Simulation summary

According to r²SCAN, Cs2KMoBr6 (Fm-3m) has a volume per atom of 37.2 A^3/atom.
As measured, FeCo2Ga (Fm-3m) at ambient pressure has a volume of 11.80 Å³/atom (diffraction). At the LDA level, Heusler FeCo₂Ga (at 6 GPa) shows a volume per atom of 10.5 A^3/atom.
According to GGA-PBEsol, Cd₂GeSe₄ (Fmm2) (remark: doubtful: it relaxed to a cell whose proportions differ from the given one's by over 8%) has a volume per atom of 27.7 A^3/atom.
At the MACE-MPA-0 (machine-learned potential) level, B₅P₂AsSb₂ (C2) shows a volume per atom of 14.7 A^3/atom.
At the r2SCAN+D3(BJ) level, Kr (R3̄m) shows a volume per atom of 44.7 A^3/atom.
According to SOGGA, lithium manganese chloride (Li₂MnCl₄) (I4̄2m) has a volume per atom of 23.2 A^3/atom.
At the HSE06+D3 level, C₂H₆Zn (P2₁/c) (at 2 GPa) shows a volume per atom of 8.5 A^3/atom.
According to rev-vdW-DF2, GeNS₃ (R3̄) has a volume per atom of 17.8 A^3/atom.
According to GGA-PBEsol, lanthanum nickel germanide (LaNi₂Ge) (Cmcm) (-0.8% biaxial strain in the (001) plane) has a volume per atom of 17.3 A^3/atom.
At the r²SCAN level, nickel aluminum phosphide (Ni₈Al₂P) (Immm) (+1.2% uniaxial strain along [100]) shows a volume per atom of 11.3 A^3/atom.
According to SevenNet-0 (machine-learned potential), antifluorite Mg₂Ge (+1% uniaxial strain along [001]) has a volume per atom of 22.1 A^3/atom.
According to LDA, InSe (I4/mmm) has a volume per atom of 23.5 A^3/atom.
At the GGA-PBEsol level, Sc₃RhGaAl₂SnGe (Ima2) shows a volume per atom of 18.0 A^3/atom.
At the SevenNet-l3i5 (machine-learned potential) level, CoRu2Sb (Fm-3m) shows a volume per atom of 14.9 A^3/atom.
Experimentally, Sr2PbO4 (Pbam) has a volume of 15.47 Å³/atom (diffraction). At the GGA-PBEsol level, Sr2PbO4 (Cmce) shows a volume per atom of 16.0 A^3/atom.
According to r2SCAN+rVV10, CaO6Cl2 (C2/c) has a volume per atom of 13.7 A^3/atom.
Experiment gives Ba3Ge4 (Cmmm) a volume of 31.12 Å³/atom (diffraction). According to GGA-PBEsol, barium germanide (Ba₃Ge₄) (Immm) has a volume per atom of 29.6 A^3/atom.
According to r²SCAN, Cu₈Sn intermetallic (I4/mmm) has a volume per atom of 12.6 A^3/atom.
At the GGA-PBEsol level, SnGe4C (Cm) (-0.5% uniaxial strain along [001]) shows a volume per atom of 20.2 A^3/atom.
According to MACE-MPA-0 (machine-learned potential), TiMnPtZn (I-4m2) (remark: doubtful) has a volume per atom of 14.6 A^3/atom.
At the GGA-PBEsol level, Ag₃Ru₄ intermetallic (R3̄m) (-2% biaxial strain in the (0001) plane) shows a volume per atom of 14.4 A^3/atom.
According to rev-vdW-DF2, Ag2TeCl6 (R-3) (R3 order with 67% unlike pairs) has a volume per atom of 25.4 A^3/atom.
According to AM05, HfNi4Hg (F-43m) has a volume per atom of 13.0 A^3/atom.
According to SOGGA11, Zr₂AuZn₃ intermetallic (R3̄m) has a volume per atom of 17.9 A^3/atom.
According to PET-OMat-S (machine-learned potential), NbMoSi₂C₄ (P3m1) (P3m1 order with 10% unlike pairs) has a volume per atom of 12.0 A^3/atom.
According to r2SCAN-L, V₂Cr₃ intermetallic (I4/mmm) (-3% biaxial strain in the (001) plane) has a volume per atom of 11.6 A^3/atom.
At the rev-vdW-DF2 level, tin copper oxide (Sn₂CuO₃) (P2₁/m) shows a volume per atom of 17.9 A^3/atom.
At the r²SCAN level, ReHfSe4 (Cmmm) shows a volume per atom of 23.6 A^3/atom.
According to EAM (force field), NiCu₁₀Al₃ intermetallic (P3m1) (at 8 GPa) has a volume per atom of 11.7 A^3/atom.
Measurements on Sc3InN (Pm-3m) at ambient pressure find a volume of 17.60 Å³/atom (diffraction). At the WC level, inverse perovskite Sc₃InN (at 6 GPa) shows a volume per atom of 16.4 A^3/atom.
In experiments on unstrained Ag3CuS2 (I41/amd), the volume is 18.41 Å³/atom (diffraction). At the SevenNet-0 (machine-learned potential) level, silver copper sulfide (Ag₃CuS₂) (I4₁/a) (-1.6% biaxial strain in the (001) plane) shows a volume per atom of 20.0 A^3/atom.
At the MACE-MPA-0 (machine-learned potential) level, CsRbNaYCl₆ (F4̄3m) (-0.8% biaxial strain in the (001) plane) shows a volume per atom of 31.5 A^3/atom.